Calculated properties

When rhombohedral LaYS₂(112̄0) [R3̄m] (t_film = 7.9 Å) is calculated with BLYP (remark: doubtful: it includes the strain energy of another functional's geometry), the γ_surf is 0.88 J m⁻².
We ran DFT-r2SCAN on a Cd_Sc center in wolframite-type scandium tantalate (1 out of 4) and found that its substitution energy E_sub is 8.66 eV.
When a S_O center (3-fold site) in orthorhombic magnesium molybdate (MgMoO₄) [Cmcm] (1 out of 24) is calculated with DFT-HSE06, the computed max. energy gap near E_F is 4.304 eV and the computed energy separation between the highest filled and lowest empty states is 4.304 eV. When undoped MgMoO4 (C2/m) is measured, the band gap is 4.97 eV (single crystal, optical absorption edge).
When rhombohedral Co₂PdNi₅(112̄0) [R3m] (t_film = 5.0 Å) is calculated with DFT-r2SCAN, the DOS within ~0.2 eV of E_F is 0.820 states/eV per atom, the spin polarization ratio near the Fermi energy is -63.60 % and the largest atomic spin magnetic moment is 2.151 Bohr magnetons.
When orthorhombic lanthanum yttrium oxide(001) [Pnma] (t_film = 11.7 Å) is calculated with HISS, the computed minimum direct energy gap is 4.980 eV.
We ran DFT-HSE06 on the (11-20) surface of GdAl2Si2 [P-3m1] (4.2 Å film) and found that its computed band gap E_g is 0.00 eV.
When a S_Cl center (1-fold site) in diaboleite (H₄Pb₂CuO₄Cl₂) (1 out of 4) is calculated with WC (remark: doubtful: the moment doesn't fit the electron count, so bands are partly filled on this k-mesh), the M_tot per cell is 1.877 Bohr magnetons and the largest atomic spin magnetic moment is 0.666 Bohr magnetons.
When a neutral Mg-on-Ni antisite in Mg4NiCu2 [R-3m] (28-atom cell) is calculated with DFT-HSE06, the DOS within ~0.4 eV of E_F is 0.295 states/eV per atom.